DFT results

At the r2SCANh level, CaIn2O4 (space group Fd-3m) shows a calculated smallest direct band-gap energy Eg,dir of 3.45 eV, a calculated Eg (with SOC) of 3.45 eV, a ρ of 5.59 g/cm^3 and a decomposition energy ΔEd (compound minus competing phases) of 16 meV/atom. Measurements on CaIn2O4 (Pnma) find a band gap of 3.2 eV (powder, approximate, RuO2-loaded photocatalyst). Measurements on CaIn2O4 (orthorhombic, Pnma) find a band gap of 3.88 eV (powder, diffuse reflectance).

At the DFT-r2SCAN level, a neutral O vacancy in Bi2FeAlO6 (space group Pc) shows a change in total cell magnetization due to one vacancy of 0.00 μB.

At the r2SCAN+rVV10 level, YIn2Se4 (space group R-3m) shows a volume of 29.2 Å³/atom.

At the DFT-r2SCAN level, silicon dissolved at low concentration in epsilon-TaN (space group P-62m, hexagonal) shows a ΔH_sol(Si on N site) of 4.28 eV, a heat of solution of silicon on the nitrogen sublattice at the solubility limit of 5.14 eV and a misfit volume of substitutional silicon on the nitrogen sublattice of 13.0 Å³.

At the the study of a defect (r2SCAN, against HSE06's band edges) level, S vacancy in CuCdGaS3 (space group Cm) shows a defect formation energy (DFE) with EF at the center of the band gap, under defect-favoring growth conditions of 1.12 eV.

According to r2SCAN+rVV10, Zn7MoSm16Sb32 (space group I-42m, tetragonal) has a heat of formation of -0.83 eV per atom.

According to DFT-HSE06, SnSbSe2Cl (space group C2/m, monoclinic) has a calculated band gap of 0.85 eV.

At the DFT-r2SCAN level, neutral V_N in Y4N3S (space group R-3m, rhombohedral) shows a change in total cell magnetization due to one vacancy of 0.00 μB.

According to r2SCAN+rVV10, ordered CdTe0.75Se0.25 (space group I-42m, tetragonal) has a heat of formation of -0.56 eV per atom.

At the DFT-HSE06 level, CaKI3 (space group Cmcm, orthorhombic) shows a heat of formation of -1.73 eV per atom.

According to DFT-r2SCAN, a neutral Ga vacancy in Sr2Rh3Ga9 (space group C2/c) has a change in total cell magnetization due to one vacancy of 0.00 μB.

According to DFT-r2SCAN, Au2PdY (space group Pmmn, orthorhombic) has a bulk modulus of 126 GPa.

According to DFT-HSE06, Y24La7SrO48 (space group P-1, triclinic) has a calculated band gap of 0.38 eV.

At the an optimally tuned hybrid (PBE-based) level, BeGeP2 (space group I-42d, tetragonal) shows an optimally tuned short-range exact-exchange fraction of 21.5 % and a spread of the Wannier function used for tuning of 1.82 Å².

At the DFT-r2SCAN level, the (1 1 1) facet of alpha-Fe shows a surface energy σ of 2.76 J/m^2. Measurements on Fe (Im-3m) find a mean surface energy of 1.95 J/m² (in ultra high vacuum or helium).

At the DFT-r2SCAN level, Sc3As2Se (space group Immm, orthorhombic) shows a ρ of 4.92 g/cm^3, a decomposition energy ΔEd (compound minus competing phases) of -3 meV/atom, a cohesive energy of the solid of 5.12 eV per atom and a total density of states (TDOS) at EF of 0.30 per eV per atom.